Q: What does r²SCANh give for α-diiron trioxide (R-3c, No. 167)?
A: The energy of formation is -1.83 eV per atom.
When it is measured, the formation enthalpy is -196.5 kcal/mol (hematite, 298 K).

Task: estimate the LDA result for B2 CoHf.
Answer: energy of formation -0.42 eV per atom
Experiment gives CoHf (Pm-3m) a formation enthalpy of -95 kJ/mol (experimental value quoted from Guo and Kleppa).